Task: estimate the PBEsol result for hexagonal Mo3NaO9 (space group #191).
Answer: theoretical bandgap 0.00 eV

Task: estimate the PBEsol+D3 result for CaAl2Si2-type Cd2BaAs2 (remark: doubtful: the gap is so narrow that the bands may be crossed or inverted).
Answer: theoretical bandgap 0.12 eV
In experiments on it, the band gap is 0.73 eV (powder, photoluminescence).

Task: estimate the HSE06 result for LiBaAs (space group P-6m2) (+1.2% biaxial strain in the (0001) plane).
Answer: theoretical bandgap 1.22 eV

Task: estimate the PBEsol result for trigonal V2TaN3 (space group #164).
Answer: theoretical bandgap 0.00 eV

Task: estimate the HSE06@PBE result for cubic ordered Ba0.5Sr0.5HfO3 (space group #225) (under biaxial strain of -0.5% in the (111) plane).
Answer: theoretical bandgap 5.37 eV

Task: estimate the PBE0@PBE result for a two-dimensional crystal of SnPbO2 (strained +1% along both in-plane axes).
Answer: theoretical bandgap 3.98 eV

Task: estimate the PBEsol result for trigonal K1.5Na0.5CrO4 (at 4.5 GPa).
Answer: theoretical bandgap 2.90 eV

Q: What does LDA give for cubic CdCo3N (space group #221) (ferromagnetic)?
A: The theoretical bandgap is 0.00 eV.